Computed values

## hexagonal La2O3
DFT (PBEsol) results
shear modulus (isotropic average): 43.8 GPa
orientation-averaged Young's modulus: 118 GPa
isotropic transverse contraction ratio: 0.341
single-crystal elastic constant C11: 216 GPa
single-crystal elastic constant C12: 131 GPa
single-crystal elastic constant C13: 86.5 GPa

## Mg7Si4O14(OH)2 (C2)
vdW-DF-cx results
remark: in the model cell's axes, which needn't be the real crystal's
single-crystal elastic constant C11: 247 GPa
single-crystal elastic constant C12: 63.2 GPa
single-crystal elastic constant C13: 84.9 GPa
single-crystal elastic constant C33: 269 GPa
single-crystal elastic constant C44: 86.1 GPa
single-crystal elastic constant C66: 80.4 GPa

## Ba3ThSe7 (Imm2)
vdW-DF2 results
theoretical minimum direct band gap: 0.70 eV

## 2H-WSe2 (P6_3/mmc), on the r2SCAN+rVV10 structure
CAM-B3LYP results
theoretical energy band gap: 3.86 eV
measured: band gap 1.2 eV (layer-type)

## Ba5In4Te4S7 (Imm2)
rev-vdW-DF2 results
theoretical minimum direct band gap: 1.16 eV
measured: band gap 2.13 eV (optical absorption edge)

## dolerophanite (Cu2O(SO4))
r2SCANh results
volume: 11.8 Å3/atom
measured: volume 11.94 Å³/atom (diffraction)

## V6O13 (C2/m)
revPBE+D3 results
volume: 11.5 Å3/atom
measured: volume 11.49 Å³/atom (diffraction)

## Na2In2GeS6 (Cc)
PBE+D3 results
lattice parameter a: 12.211 angstrom
unit-cell parameter b: 7.695 angstrom
cell length c: 12.277 angstrom
lattice parameter β: 109.35 °
measured: a = 12.165, b = 7.821, c = 12.236 Å (single crystal, 293 K, single-crystal X-ray diffraction, on the paper's own axes)

## perovskite KCuF3 (I4/mcm)
MS2 results
theoretical minimum direct band gap: 1.68 eV

## paraelectric SbSI
rVV10 results
E_form: -0.35 eV atom⁻¹
measured: SbSI (phase not stated): formation enthalpy -25.4 kcal/mol (vapour pressure measurement)

## rhombohedral TiF3 (R-3c)
r2SCANh results
volume: 14.2 Å3/atom
measured: volume 14.53 Å³/atom (diffraction)

## TlAgSe2 (P-31m)
RPBE results
E_form: 0.05 eV atom⁻¹

## TiAu2 (I4/mmm)
DFT (PBE) results
volume: 17.2 Å3/atom
measured: volume 16.74 Å³/atom (diffraction)

## KYbSiS4 (P21)
HSE06+D3 results
remark: in its own antiferromagnetic order
net magnetization: 0.00 μB/atom

## EuO (Fm-3m)
DFT (PBEsol) results
shear modulus (isotropic average): 71.2 GPa
orientation-averaged Young's modulus: 176 GPa
isotropic transverse contraction ratio: 0.238
single-crystal elastic constant C11: 239 GPa
single-crystal elastic constant C12: 49.0 GPa
single-crystal elastic constant C13: 49.0 GPa
measured: C11 190 GPa (ultrasonic velocity), C12 42.5 GPa (single crystal, 78 K, ultrasonic velocities)

## CdI2-type SnSe2
r2SCANh results
E_form: -0.43 eV atom⁻¹
measured: formation enthalpy -124.7 kJ/mol, or -0.4308 eV/atom (298 K)

## BaSm2Ti4O12 (Pm)
r2SCAN+D4 results
remark: 4f levels left out
theoretical energy band gap: 2.68 eV

## B20 CrSi
rVV10 results
volume: 12.2 Å3/atom
measured: volume 12.33 Å³/atom (diffraction)

## rhombohedral Bi (R-3m)
PBE+D3, Reuss's bound, as under hydrostatic pressure results
bulk modulus B: 38 GPa
measured: bulk modulus 30.973 GPa (298 K, isothermal)

## β-pyrochlore CsOs2O6
HSE06 hybrid DFT results
volume: 14.5 Å3/atom

## LiZnPO4 (Cc)
DFT-LDA results
volume: 11.4 Å3/atom
measured: volume 11.97 Å³/atom (diffraction)

## B1 NaCl
HSE06+D3 results
theoretical minimum direct band gap: 6.77 eV
measured: band gap 8.5 eV (NaCl structure, approximate value)

## YAG (Y3Al5O12) (Ia-3d)
revTPSS results
remark: without LO-TO splitting
highest phonon wavenumber at q = 0 (without LO–TO splitting): 844 cm^-1
measured: highest zone-centre phonon 857 cm⁻¹ (garnet, powder, 300 K, Raman spectroscopy)

## Heusler Ni2TiIn
BLYP results
Ni spin magnetic moment m_s: 0.00 Bohr magnetons
Ti spin magnetic moment m_s: 0.00 Bohr magnetons

## BiCuOSe (P4/nmm)
r2SCAN+D4 results
lattice parameter a: 3.904 angstrom
cell length c: 8.967 angstrom
measured: a = 3.926, c = 8.925 Å (tetragonal layered, XRD refinement)

## rock-salt CsF (Fm-3m)
r2SCAN+D3 results
volume: 26.7 Å3/atom
measured: volume 27.11 Å³/atom (diffraction)

## AlB2-type TaB2 (P6/mmm)
vdW-DF3-opt2 results
volume: 9.1 Å3/atom
measured: volume 8.93 Å³/atom (diffraction)

## RuO2 (Pa-3)
RPBE results
volume: 9.9 Å3/atom
measured: RuO2 (P42/mnm): volume 10.46 Å³/atom (diffraction)

## gamma′-Fe4N
r2SCAN meta-GGA results
E_form: -0.05 eV atom⁻¹
measured: formation enthalpy -11 kJ/mol (298 K)

## magnesite (MgCO3)
revPBE results
single-crystal elastic constant C33: 131 GPa
single-crystal elastic constant C44: 43.4 GPa
single-crystal elastic constant C66: 76.1 GPa
measured: C33 156 GPa (ultrasonic), C44 54.8 GPa (magnesite, 298 K), C66 93 GPa (Brillouin scattering)

## Y5Sn3 (P6_3/mcm)
r2SCAN0 results
net magnetization: 0.00 μB/atom

## pyrite FeS2
BEEF-vdW results
E_form: -0.42 eV atom⁻¹
measured: formation enthalpy -177.9 kJ/mol, or -0.6146 eV/atom (298 K)